{"compound": "Ni8AuAgSn2", "space_group": "P3m1", "method": "PBEsol", "calculated E_gap [eV]": 0.00}
{"compound": "VTiCSi", "space_group": "No. 164", "system": "-2.4% strain along the [0001] axis, no transverse cell relaxation", "method": "HSE06", "calculated E_gap [eV]": 0.00}
{"compound": "fergusonite NbDyO4", "experimental value": "band gap 4.9 eV (monoclinic fergusonite, powder, 300 K, diffuse reflectance)", "method": "HSE06", "calculated E_gap [eV]": 5.19}
{"compound": "PtCo5NbTi", "space_group": "No. 25", "method": "mBEEF", "calculated E_gap [eV]": 0.00}
{"compound": "NiAs-type SnIr", "system": "under biaxial strain of -1.5% in the (11-20) plane", "method": "HSE06", "calculated E_gap [eV]": 0.00}
{"compound": "Au2MnMg", "space_group": "No. 225", "method": "TM", "calculated E_gap [eV]": 0.00}
{"compound": "Al2AgCuTe4", "space_group": "No. 5", "method": "HSE06", "calculated E_gap [eV]": 2.07}
{"compound": "Ni2Sc3Mg", "space_group": "No. 123", "method": "PBEsol", "calculated E_gap [eV]": 0.00}
{"compound": "Lu3O4At", "space_group": "P4/mmm", "method": "DD-PBE0", "calculated E_gap [eV]": 2.76}
{"compound": "Zn7Ta", "space_group": "No. 225", "system": "-1.5% strain applied along the [111] axis", "method": "HSEsol", "calculated E_gap [eV]": 0.00}
{"compound": "Ga2S2Te", "space_group": "No. 166", "system": "(0001) plane strained biaxially by -3%, remaining dimensions unchanged", "method": "rev-vdW-DF2", "calculated E_gap [eV]": 0.00}
{"compound": "Sn2SiGeO8", "space_group": "I-4m2", "method": "HSE06", "calculated E_gap [eV]": 3.68}
{"compound": "Pd5Mn", "space_group": "No. 38", "system": "+1.5% strain applied along the [100] axis", "method": "r2SCAN", "calculated E_gap [eV]": 0.00}
{"compound": "tetragonal NbYO4", "system": "under biaxial strain of -1% in the (001) plane", "experimental value": "unstrained NbYO4 (C2/c): optical gap 4.3 eV (luminescence excitation spectrum)", "method": "PBEsol", "calculated E_gap [eV]": 3.85}
{"compound": "orthorhombic PdTi martensite", "system": "+0.5% strain applied along the [001] axis", "method": "rev-vdW-DF2", "calculated E_gap [eV]": 0.00}
{"compound": "Mg3PN3", "space_group": "P63/mmc", "system": "at 3 GPa", "method": "PBEsol", "calculated E_gap [eV]": 0.00}
{"compound": "Zn3Ag5", "space_group": "No. 10", "method": "HSE03", "calculated E_gap [eV]": 0.00}
{"compound": "SnZrSe2Te2", "space_group": "No. 10", "method": "HSE06+D3(BJ)", "calculated E_gap [eV]": 0.00}
{"compound": "Ti4NiAg", "space_group": "P4/mmm", "system": "+2% biaxial strain in the (110) plane", "method": "OFR2", "calculated E_gap [eV]": 0.00}
{"compound": "MgZnSe2", "space_group": "No. 26", "method": "r2SCAN0", "calculated E_gap [eV]": 3.97}
{"compound": "GaPd5Zr", "space_group": "No. 123", "system": "-1% strain applied along the [001] axis", "method": "r2SCAN+SOC", "calculated E_gap [eV]": 0.00}
{"compound": "CrScNa2O4", "space_group": "No. 10", "method": "PBEsol+DMFT", "calculated E_gap [eV]": 2.58}
{"compound": "TiMnSb2", "space_group": "No. 164", "method": "TASK", "calculated E_gap [eV]": 0.00}
{"compound": "NbAlSc2O7", "space_group": "No. 12", "system": "ordered C2/m structure with 0% unlike-atom pairs", "method": "HSE12", "calculated E_gap [eV]": 3.54}
{"compound": "NiBaO2", "space_group": "No. 63", "system": "under biaxial strain of +1.6% in the (100) plane", "method": "r2SCAN50", "calculated E_gap [eV]": 6.70}
{"compound": "CdI2-type YbI2", "space_group": "No. 164", "method": "DD-RSH-CAM", "remark": "4f levels left out", "calculated E_gap [eV]": 5.52}
{"compound": "GaInSSe", "space_group": "No. 31", "system": "under biaxial strain of +2% in the (001) plane", "method": "HSE06@PBE", "calculated E_gap [eV]": 2.15}
{"compound": "Hg2Zn2SSe3", "space_group": "No. 156", "system": "in the unit cell of Cd2Hg2SSe3", "method": "ωB97X", "calculated E_gap [eV]": 4.65}
{"compound": "HgLi2GeS2Se2", "space_group": "No. 42", "system": "under biaxial strain of +1% in the (001) plane", "method": "r2SCAN", "calculated E_gap [eV]": 1.49}
{"compound": "SrO", "space_group": "No. 194", "system": "(11-20) plane strained biaxially by +2%, remaining dimensions unchanged", "experimental value": "unstrained SrO (rocksalt, Fm-3m): band gap 6.1 eV (powder, O K-edge XES and XAS)", "method": "DD-r2SCANH", "calculated E_gap [eV]": 5.39}
{"compound": "CuCo3", "space_group": "No. 187", "system": "under biaxial strain of +0.8% in the (0001) plane", "method": "PBEsol", "calculated E_gap [eV]": 0.00}
{"compound": "IrCoSi", "space_group": "P4/nmm", "method": "HSE06", "calculated E_gap [eV]": 0.00}